DFT results

HSE06+D3(BJ)-ATM run on ZnIn₂S₄ (P6₃mc), [11̄00] axis strained uniaxially by -2% finished: theoretical minimum direct band gap = 0.965 eV [experimental value: unstrained ZnIn2S4 (hexagonal, P63mc): band gap 2.4 eV (powder, UV-vis diffuse reflectance)]
TASK run on cubic PbF₂ finished: theoretical minimum direct band gap = 6.410 eV [experimental value: band gap 5.0 eV (CaF2 type, approximate)]
B3LYP run on ordered KCl₀.₅Br₀.₅ (P4/mmm), pressurized to 3 GPa finished: theoretical minimum direct band gap = 6.592 eV
r2SCAN+D3(BJ) run on Na₈Ti₃SnO₁₂ (C2), pressurized to 8 GPa finished: theoretical minimum direct band gap = 3.682 eV
LDA run on SrLaAlO4 (I4mm) finished: theoretical minimum direct band gap = 3.184 eV
HSE06@PBE run on BaAl₂B₂O₇ (R32), (0001) biaxial strain, ε = -1.5% finished: theoretical minimum direct band gap = 6.484 eV [experimental value: unstrained BaAl2B2O7 (R32): optical gap 6.19 eV]
HSE06@PBE run on xanthoconite (Ag₃AsS₃), [001] axis strained uniaxially by -3% finished: theoretical minimum direct band gap = 2.776 eV [experimental value: unstrained Ag3AsS3 (R3c): smallest direct gap 2.17 eV (optical absorption)]
PBE run on hexagonal BN, [112̄0] axis strained uniaxially by -1% finished: theoretical minimum direct band gap = 3.582 eV [experimental value: BN (hexagonal (layered), P63/mmc): smallest direct gap 6.42 eV (film, 300 K, photocurrent excitation spectroscopy)]